Calculated properties

the Hubbard-I limit (on PBEsol, with multiplets scaled as the lanthanides' are) run on UAl2 (Fd-3m) finished: valence of the f ion in the Hubbard-I limit = 4, energy to transfer an electron from the valence band to the f shell (Hubbard-I) = 0.5 eV
the Hubbard-I limit (on PBEsol, with multiplets scaled to measurement) run on Tm2SiI2 (R-3m) finished: valence of the f ion in the Hubbard-I limit = 3, energy to transfer an electron from the valence band to the f shell (Hubbard-I) = 2.3 eV
the Hubbard-I limit (on PBEsol, with multiplets scaled as the lanthanides' are) run on UZrB24 (R-3m) finished: valence of the f ion in the Hubbard-I limit = 4, energy to transfer an electron from the valence band to the f shell (Hubbard-I) = 0.5 eV
the Hubbard-I limit (on PBEsol, with multiplets scaled to measurement) run on LaEuAsSe (No. 123) finished: valence of the f ion in the Hubbard-I limit = 2